Computed values

## monoclinic Bi3PS2 (C2/c, No. 15)
r²SCAN+rVV10 results
Ep,mid/Ep,max of the three principal plasma energies: 0.78
total solar absorptance of a smooth, flat surface: 37 %
visible light transmittance of a film 200 nm thick: 0.00 %
plasmonic quality factor −ε1/ε2 at 555 nm: 0.00
reflectance (555 nm): 59 %
reflectance difference between polarizations at 555 nm: 5 points

## orthorhombic LiRa3Ti5Ta3O21 (Cmc2_1, No. 36)
HSE06 results
calculated smallest valence-to-conduction band separation at the same k-point: 3.79 eV

## CuHg2BS4 (I-42m)
r²SCAN+D4 results
E_form: -0.28 eV/atom

## triclinic TaIBr4 (P-1, No. 2)
HSEsol results
volume: 35.1 A^3/atom

## tetragonal MgZnS2 (I-42d, No. 122), temperature: 600, bands: hse06, carriers: holes, doping: 19
perturbation theory (r²SCAN) results
electronic relative permittivity εel provided to AMSET: 4.5

## orthorhombic La4O4S3 (Amm2, No. 38)
HSE06 results
HSE06 BTE lattice thermal conductivity κL in the best-conducting direction at 300 K: 7.27 W/m-K

## Ni5GaAl2 (Cmmm), (221) surface, no spin
r2SCAN results
surface energy per unit area: 1.84 J/m2

## perovskite lanthanum scandium oxide
DD-r²SCANH with spin-orbit coupling results
calculated bandgap: 6.64 eV
experiment: band gap = 6.0 eV (onset of optical conductivity)

## BaAg2SiS4 (I-42m)
r2SCAN results
E_form: -1.07 eV/atom

## monoclinic Sn(SeO4)2 (stannic selenate) (C2/c, No. 15)
Boltzmann equation in r²SCAN+rVV10 results
coherence fraction κC/(κP + κC) at 300 K from r2SCAN BTE calculations: 10.04 %
κL anisotropy (max/min) at 300 K from the r²SCAN phonon BTE: 4.11
minimum principal component of κph(300 K) from the BTE at the r²SCAN level: 0.88 W/m-K
r2SCAN BTE mode-averaged phonon linewidth normalized by frequency at 300 K: 2.43 %
average lattice thermal conductivity at 300 K (r2SCAN+rVV10): 1.89 W/m-K

## orthorhombic Tm3Re (Pnma, No. 62)
r2SCAN results
remark: 4f moments left out
magnetization M: 0.00 μ_B/atom

## cubic Ca3CdTe4 (211) (P-43m, No. 215)
r2SCAN results
surface energy per unit area: 0.43 J/m2

## rhombohedral LiFe6Ge4 (R-3m, No. 166)
r2SCAN results
volume: 13.1 A^3/atom
experiment: volume = 13.13 Å³/atom (diffraction)

## Cr2TiTe4 (C2/m)
r2SCAN results
E_form: -0.61 eV/atom

## hexagonal Y3NiZn3Ge2 (10-10) (P-62m, No. 189), treated as non-magnetic
r2SCAN results
surface energy per unit area: 1.38 J/m2

## tetragonal PrZnGa3 (100) (I4mm, No. 107)
r2SCAN results
work function: 4.00 eV

## Li2MgGeTe4 (I-42m), (101) surface
r2SCAN results
surface energy per unit area: 0.30 J/m2

## shandite Rh3Sn2S2 (R-3m), no spin
r²SCAN+rVV10 results
E_form: -0.57 eV/atom

## LaScTeO6 (P312)
r2SCAN results
E_form: -2.71 eV/atom

## kesterite Cu2BeSnSe4
r²SCAN+rVV10 results
magnetization M: 0.00 μ_B/atom

## hexagonal Y5Si3H (P6_3/mcm, No. 193)
r2SCAN results
E_form: -0.80 eV/atom

## spinel Y2MgSe4
r2SCAN results
calculated bandgap: 1.81 eV

## tetragonal Na2CaP4O12 (P4/nbm, No. 125)
r2SCAN results
static relative permittivity: 6.9

## LuAgTe2 (P3m1), (10-12) surface
r2SCAN results
surface energy per unit area: 0.31 J/m2

## TbV4Fe8 (I4/mmm)
r2SCAN results
calculated density: 7.63 g/cm^3
formation energy with respect to competing phases: 76 meV per atom
density of states at the Fermi level: 0.54 per eV per atom

## Gd2Cl3 (C2/m)
r2SCAN results
phonon mean free path at 50% cumulative lattice thermal conductivity at 300 K (BTE, r2SCAN): 27.8 nm
four-phonon (4ph) share of scattering among the phonons responsible for heat transport at 300 K from the Peierls–Boltzmann equation in r2SCAN: 6.7 %

## CaPdIn2 (Cmcm)
r2SCAN results
electrical resistivity due to phonon scattering at 300 K in the direction of highest conductivity (r²SCAN plus any spin-orbit coupling correction): 12.01 μΩ-cm

## rhombohedral HgZnTeSe (R3m, No. 160), start: HSE06
GW (G0W0 from HSE06) results
calculated bandgap: 0.94 eV

## CuPt-ordered GaAlAs2 (11-20) (R3m, No. 160)
r²SCAN+rVV10 results
ionisation energy: 5.40 eV

## hexagonal Ti5Si3B (P6_3/mcm, No. 193)
r2SCAN results
modulus of elasticity in shear: 121 GPa
elastic modulus: 291 GPa

## orthorhombic NbTe5 (Cmcm, No. 63)
r²SCAN, with independent particles results
365 nm k value of the film: 2.38
real part of the film's complex refractive index at 365 nm: 2.58

## hexagonal BaGdPd2P2 (P6_3/mmc, No. 194)
r2SCAN results
modulus of elasticity in shear: 40 GPa
elastic modulus: 105 GPa